[r2SCAN] Rh2Ga2Ge (P-3m1): average volume per atom = 16 Å3/atom
[MACE-MPA-0 (machine-learned potential)] GaSb3S3Te3 (Pm) (remark: doubtful: it includes the strain energy of another functional's geometry): formation enthalpy = -0.2 eV atom⁻¹
[r2SCAN] MgSnP2O8 (C2/m), (010) in-plane biaxial strain of +1%: lattice parameter along the a axis = 7.988 Å, b-axis length = 5.238 Å, unit-cell edge length c = 6.604 Å, ρ = 4.003 g/cm^3, mean distance to the closest neighbouring atom = 1.605 Å, shortest bond length from Mg to its first coordination sphere = 1.962 Å
[LDA] HfFe2Ge (Fm-3m): lowest q = 0 optical phonon frequency ν_opt (minus sign if imaginary) = 201.8 1/cm
[r2SCAN+SOC] CaLaIrZn (Amm2): D(E) averaged from about 0.2 eV below to about 0.2 eV above EF = 0.637 states/eV per atom, average electron speed at the Fermi level = 3.535 10⁵ m/s
[HSE06] neptunium (Pnma): D(E) averaged from about 0.2 eV below to about 0.2 eV above EF = 1.084 states/eV per atom
[PBEsol+DMFT] Ni2CuSe6 (C2/m), uniaxial strain ε = -2% along [010]: calculated electronic band gap = 0.0 eV
[r2SCAN-L] Cr3MnSe8 (R-3m), (0001) in-plane biaxial strain of -1.5%: D(E) averaged from about 0.4 eV below to about 0.4 eV above EF = 0.485 states/eV per atom, spin polarization near the Fermi level = 65.04 %, maximum atom-resolved spin moment = 3.063 μ_B
[r2SCAN] ordered YTa0.5Nb0.5O4 (P2): hole effective mass (harmonic mean over directions) = 1.821 m0
[GAM] CsOsBr6 (R-3m), pressurized to 1 GPa: average volume per atom = 36 Å3/atom
[LDA] RbBe4As3 (P4/mmm): elastic constant C33 = 80.04 GPa, elastic constant C44 = 32.86 GPa, Hill-averaged Poisson ratio = 0.219, polycrystalline longitudinal sound velocity = 4.923 km/s, shear sound speed (polycrystalline) = 2.953 km/s, θD from elastic constants = 378.3 K
[PET-OMat-S (machine-learned potential)] In4Al2N3P3 (P3m1): elastic constant C44 = 27.90 GPa, Hill-averaged Poisson ratio = 0.343, polycrystalline longitudinal sound velocity = 5.178 km/s, shear sound speed (polycrystalline) = 2.533 km/s, θD from elastic constants = 317.2 K
[HSE06] ordered Ba0.5Ca0.5HfO3 (Fm-3m), in the unit cell of BaSrHf2O6: electron effective mass = 0.48 m0
[SevenNet-0 (machine-learned potential)] HfNb6C2N5 (Imm2): average volume per atom = 11 Å3/atom
[PBEsol] MoSi3C4 (Fmm2), atomic ordering with Aem2 symmetry: calculated electronic band gap = 0.0 eV
[r2SCAN] Si4CSn3 (R3m): lattice parameter along the a axis = 4.014 Å, unit-cell edge length c = 39.65 Å, ρ = 4.326 g/cm^3, mean distance to the closest neighbouring atom = 2.373 Å, shortest bond length from Sn to its first coordination sphere = 2.204 Å, longest Sn–X distance (X = first-shell neighbor) = 2.594 Å
[PBEsol] TaNi3 (P63/mmc): elastic constant C33 = 424.5 GPa, elastic constant C44 = 74.54 GPa, Hill-averaged Poisson ratio = 0.313, polycrystalline longitudinal sound velocity = 5.572 km/s, shear sound speed (polycrystalline) = 2.908 km/s, θD from elastic constants = 424.5 K
[r2SCAN] SiSe (P63mc) (remark: doubtful: it includes the strain energy of another functional's geometry): energy per atom referenced to the Cmc21 structure = 644.6 meV per atom
[PBEsol+DMFT] D019 Ti3Sn (P63/mmc), +1% biaxial strain in the (0001) plane: largest screened d-shell local moment in the paramagnetic phase = 0.266 μ_B, highest instantaneous on-site magnetic moment of the d electrons = 1.695 μ_B, mass enhancement m*/m = 1.307
[LDA+SOC] Fe5Ge (P-3m1), FM spin arrangement: D(E) averaged from about 0.2 eV below to about 0.2 eV above EF = 0.892 states/eV per atom, maximum atom-resolved spin moment = 2.303 μ_B, largest single-atom μ_orb (magnitude) = 0.048 μ_B
[CHGNet 0.3.0 (machine-learned potential)] Nb5Ir7 (Pmm2), -2.4% uniaxial strain along [010] (remark: doubtful: it relaxed to a cell whose proportions differ from the given one's by over 8%): energy relative to the unstrained structure = 2.155 meV per atom, uniaxial stress (tension positive) = -1.426 GPa
[PBEsol] NaAlAsH (P63mc): bulk modulus B0 = 37 GPa
[MACE-MPA-0 (machine-learned potential)] Co4Fe2PtNi3 (P4mm) (remark: doubtful: it relaxed to a cell whose proportions differ from the given one's by over 8%): average volume per atom = 12 Å3/atom
[EAM (force field)] Fe2Pt3Ni7 (C2/m): bulk modulus B0 = 199 GPa
[PBEsol] NaAlSe2 (I-42d): average volume per atom = 26 Å3/atom; vs measured: NaAlSe2 (C2/c): volume = 24.88 Å³/atom (diffraction)
[rVV10] Si4H8N2S2 (C2/c), -1% biaxial strain in the (100) plane: hole effective mass (harmonic mean over directions) = 4.830 m0, energy relative to the unstrained structure = 0.206 meV per atom, average in-plane normal stress (+ tensile, − compressive) = -0.216 GPa
[MS-PBEl] Bi2SbSe4 (Imma), in the unit cell of Bi2SbTe4: D(E) averaged from about 0.4 eV below to about 0.4 eV above EF = 0.421 states/eV per atom
[GW (G0W0@PBE)] sodium octafluorotantalate (C2/c): calculated electronic band gap = 9.2 eV
[B3LYP] MgCd2ZnTe4 (Pmm2): calculated electronic band gap = 2.3 eV
[PBEsol] InGaAlN3 (P3m1) (remark: doubtful): hole effective mass (harmonic mean over directions) = 0.381 m0
[r2SCAN] bismuth trisulfide (R-3c): average volume per atom = 28 Å3/atom; vs measured: Bi2S3 (Pnma): volume = 25.36 Å³/atom (diffraction)
[EAM (force field)] Ta5W4Mo (P4/mmm), -1.5% uniaxial strain along [110]: energy relative to the unstrained structure = 3.234 meV per atom, uniaxial stress (tension positive) = -4.088 GPa